LDA predicts that CaCu in Cmcm (same cell size and shape as SrCu) has a near-Fermi-level density of states (DOS, window half-width ≈ 0.2 eV) of 0.562 states/eV per atom and a mean carrier speed at the Fermi energy of 5.401 10⁵ m/s.
rVV10+SOC gives MgAuCuGa in F4̄3m a calculated band gap of 0.0 eV.
MACE-MPA-0 (machine-learned potential) gives Ta₂Nb₂AsN₃ in Pmm2 ((001) in-plane biaxial strain of -1.6%) (remark: doubtful: it relaxed to a cell whose proportions differ from the given one's by over 8%) a min. optical phonon freq. at Γ (imag. as negative) of 58.64 cm^-1.
optB88-vdW predicts that Cu₅Si in P6̄2m has a near-Fermi-level density of states (DOS, window half-width ≈ 0.2 eV) of 0.325 states/eV per atom.
HSE06 predicts that ZnV2O6 in C2 (-1.5% biaxial strain in the (100) plane) has a calculated minimum vertical band gap of 4.066 eV. Experiment gives unstrained ZnV2O6 (C2/m) a smallest direct gap of 2.6 eV (powder, diffuse reflectance).
r²SCAN predicts that BaSrMoWO8 in I-4m2 has a density ρ of 4.853 g/cm³, an average distance from each atom to its closest neighbor of 1.914 Å, a cell parameter a of 7.857 Å, a c of 7.015 Å, a Mo–neighbour distance averaged over the 4 closest atoms of 1.766 Å and a W–neighbour distance averaged over the 4 closest atoms of 1.782 Å.
r²SCAN predicts that Ga3AlN3Sb in R3m has a min. optical phonon freq. at Γ (imag. as negative) of 37.54 cm^-1.
PET-OMat-S (machine-learned potential) predicts that ordered Ba₀.₅Ca₀.₅N₂ in C2 ((001) in-plane biaxial strain of -2%) has a V/N of 16 Å3/atom.